Within LDA, Si3C (P3m1) is found to have a density of states N(E) averaged over approximately E_F ± 0.4 eV of 0.200 states/eV per atom. B2NP(11-20) (#160) (7.3 Å thin film) was studied in HSE06, where its ionization energy equals 5.52 eV. A neutral Sn vacancy (site 1 of 2) in HfSn2GeO8 (Pm) (24-atom cell) was studied in PBE, where its average outward displacement of the defect's nearest neighbors equals 0.106 Å and its largest displacement of a host atom equals 0.290 Å. Within HSE06, rosiaite-type PbSb2O6 is found to have a computed electronic band gap of 3.13 eV. Measurements on it find a band gap of 3.54 eV (powder, UV-vis diffuse reflectance). Within PBEsol, TiTaMo2(010) (#44) (8.9 Å thin film) is found to have a density of states N(E) averaged over approximately E_F ± 0.2 eV of 1.040 states/eV per atom. Ba substituting for La in LaPt5 (P6/mmm) (25% Ba) was studied in r2SCAN, where its length of lattice vector a equals 5.460 Å, its lattice constant c equals 4.386 Å, its average distance from the dopant site to its 18 nearest neighbors equals 3.411 Å and its change in average atomic volume equals 0.932 %. A silicon-on-gallium substitution (next to 2 As and 2 P) in Ga2Al2As3P (#6) (1 of 8 replaced) was studied in PBEsol, where its substitution energy E_sub equals 1.34 eV. A neutral sulfur-site vacancy (site 1 of 3) in a sheet of Ga8Se5S3 (32-site supercell) was studied in r2SCAN+D3(BJ), where its ionization energy equals 5.84 eV.